Computed values

Compound, Space group, Case, Theory, Remark, Result, experiment
Ni3Sn, P63/mmc, "(0001) facet, slab thickness = 8.4 Å", GGA-PBE, -, workfunction 4.57 eV, -
Ta2O5, -, "(010) film, about 13 Å thick", GGA-PBEsol, -, lattice parameter a 3.845 angstrom; length of lattice vector b 3.867 angstrom; mean NN distance 1.929 angstrom; thickness excluding van der Waals radii 11.01 angstrom, -
stishovite (silica), P42/mnm, "(101) facet, slab thickness = 6.8 Å", HSE06@PBE, -, ionization energy 8.48 eV, SiO2 (amorphous): ionisation energy 9.4 eV
Ta7W, Im-3m, "neutral tungsten vacancy, 32-site supercell", GGA-PBEsol, -, electronic density of states near the Fermi level (within about 0.4 eV) 1.185 states/eV per atom, -
Rh3Te4, C2/m, "(001) facet, slab thickness = 11.8 Å", AM05, -, electronic density of states near the Fermi level (within about 0.2 eV) 0.677 states/eV per atom, -
hexagonal close-packed rhodium, -, "(10-11) facet, slab thickness = 6.2 Å", optB88-vdW, doubtful: it includes the strain energy of another functional's geometry, surface energy σ 2.34 J/m², -
Ag6InSn, P4/mmm, -, GGA-PBEsol, -, electronic density of states near the Fermi level (within about 0.4 eV) 0.284 states/eV per atom, -
ScInAl2O6, R3, -, MACE-MPA-0 (machine-learned potential), -, Voigt–Reuss–Hill shear modulus 90.41 GPa; isotropic Young's modulus in the Voigt–Reuss–Hill (VRH) scheme 234.0 GPa; second-order elastic constant C11 328.6 GPa; second-order elastic constant C12 141.3 GPa; second-order elastic constant C13 110.3 GPa; second-order elastic constant C33 325.9 GPa, -
cobalt aluminide, R-3m, "neutral cobalt vacancy, 32-site supercell", GGA-PBEsol, -, "avg. 1NN radial relaxation around the defect (+ outward, − inward) 0.033 angstrom; maximum change in position of a host atom 0.099 angstrom", -
Sb3N5, Cmcm, "(001) surface, 10.4 Å film", GGA-PBEsol, -, electron affinity χ 5.53 eV, -
CSi2, P3m1, -, GGA-PBEsol, -, lattice parameter a 3.170 angstrom; c-axis lattice parameter 8.667 angstrom, -
cobalt(III) bromide, P63/mcm, -, rev-vdW-DF2, -, cell volume per atom 25.2 Å³ per atom, -
hafnium oxide, P42/nmc, "(100) facet, slab thickness = 7.1 Å", revPBE, -, electron affinity χ 1.69 eV, HfO2 (phase not stated): electron affinity 2.5 eV
HfTiN, Cmmm, -, GGA-PBEsol, -, lattice parameter a 6.948 angstrom; length of lattice vector b 7.490 angstrom; c-axis lattice parameter 3.122 angstrom; mass density 9.827 g/cm³; mean NN distance 2.119 angstrom; shortest interatomic distance d_min 2.084 angstrom, -
WMoO4Br4, Pm, "sheet, 2-layer-thick film", HSE06@PBE, -, computed minimum direct band gap 2.263 eV, -
CdZn4Se5, R3m, "(11-20) facet, slab thickness = 8.1 Å", GGA-PBE, -, electron affinity χ 3.74 eV, -
MgCdZnO3, P-3m1, "Ga substituting for Cd, 25% Ga", LDA, doubtful, cell spin magnetic moment 0.184 Bohr magnetons; maximum site-projected spin moment 0.038 Bohr magnetons, -
Sb4Se3Te3, Cm, -, LDA, -, cell volume per atom 28.6 Å³ per atom, -
IrPd, R-3m, "(10-11) facet, slab thickness = 9.5 Å", PET-OMat-S (machine-learned potential), -, surface energy σ 1.84 J/m², -
SrSi2, P4332, "(001) surface, 6.6 Å film", GGA-PBE, -, computed band gap E_g 0.00 eV, "bulk SrSi2 (P4332): band gap 0.04 eV (polycrystal, electrical transport)"
Hf2TiSnS8, Cm, "sheet, 2-layer-thick film", vdW-DF-cx, doubtful, electron affinity χ 5.93 eV, -
SrPtIn2, Cmcm, "(001) facet, slab thickness = 7.9 Å", GGA-PBEsol, doubtful, electronic density of states near the Fermi level (within about 0.2 eV) 0.754 states/eV per atom, -
In5N2P3, Imm2, "(100) facet, slab thickness = 5.8 Å", GGA-PBEsol, -, electron affinity χ 4.41 eV, -
ScAlN2, P4/mmm, "(110) facet, slab thickness = 12.9 Å", LDA, -, ionization energy 3.95 eV, -